Computed values

crystal, space group, system, functional, remark, result, experimental value
Ti2Sn3O10, Cmmm, -, DFT-PBE, -, volume per atom 11.8 Å³/atom, -
SnTiCd2O6, "R3, rhombohedral", -1% isotropic strain within the (0001) plane, DFT-PBEsol, -, a-axis lattice constant 5.326 Å; c lattice constant 15.05 Å; crystal density 6.567 g cm⁻³; mean NN distance 2.017 Å; shortest center-to-vertex distance in the Ti coordination polyhedron 1.904 Å; distance from titanium to the furthest atom in its first coordination sphere 2.060 Å, -
α-Ga2O3, R-3c, -0.8% biaxial strain in the (0001) plane, DFT-PBEsol, -, out-of-plane strain ε_⊥ for the (0001) orientation 0.609 %, -
Ga3In2PAs4, "R3m, rhombohedral", -, DFT-PBEsol, -, volume per atom 24.3 Å³/atom, -
h-boron nitride, -, under uniaxial strain of -1.6% in the [11-20] direction, HSE06@PBE, doubtful: the cell may not be fully relaxed, calculated min. direct gap 4.881 eV, "BN (hexagonal (h-BN), P63/mmc): smallest direct gap 6.45 eV (film, doped, 300 K, photocurrent excitation spectroscopy)"
Y2Ge2Te5, "P3m1, trigonal", "P3m1-ordered, unlike-pair fraction 36%", rVV10, -, formation energy from the elements -0.76 eV per atom, -
AuCuGa2O4, P-6m2, at 9 GPa, DFT-r2SCAN, -, volume per atom 11.0 Å³/atom, -
Al3LaC3, "P63/mmc, hexagonal", -1.2% isotropic strain within the (0001) plane, SevenNet-0 (machine-learned potential), -, E_strained − E_unstrained 3.497 meV per atom; average of the two in-plane principal stresses (tension taken as positive) -3.546 GPa, -
SnGe3, "P63mc, hexagonal", under uniaxial strain of +1.5% in the [0001] direction, DFT-r2SCAN, -, a-axis lattice constant 4.162 Å; c lattice constant 13.90 Å; crystal density 5.359 g cm⁻³; mean NN distance 2.518 Å; shortest center-to-vertex distance in the Ge coordination polyhedron 2.470 Å; distance from germanium to the furthest atom in its first coordination sphere 2.694 Å, -
gamma-pentaniobium trisilicide, -, -, DFT-PBE, -, volume per atom 16.3 Å³/atom, Nb5Si3 (I4/mcm): volume 16.03 Å³/atom (diffraction)
Hg2STe, "P3m1, trigonal", "+2% strain along [0001], no Poisson relaxation", Stillinger-Weber (force field), without LO-TO splitting, highest optical phonon frequency at Γ 323 cm⁻¹, -
Al3InNi2, "Fmm2, orthorhombic", -, MACE-MPA-0 (machine-learned potential), -, VRH shear modulus G 46.65 GPa; Young's modulus E in the Hill approximation 120.5 GPa, -
RbCsBr2, "P4/mmm, tetragonal", cell parameters taken from CsRbCl2, DFT-HSE06, -, calculated min. direct gap 5.837 eV, -
Hg3LiO2, "R-3m, rhombohedral", -, DFT-PBEsol, -, lowest ω_opt(Γ) (< 0 if imaginary) -202.5 cm⁻¹, -
CuPt2Mo2, "I4mm, tetragonal", cell parameters taken from Mo2Ag2Cu, DFT-r2SCAN, -, calculated band-gap energy 0.00 eV, -
Zn2Mg3O5, "R-3m, rhombohedral", "-4.5% (0001) biaxial strain, out-of-plane dimension fixed", DFT-r2SCAN, -, electron effective mass m* 0.39 m_0, -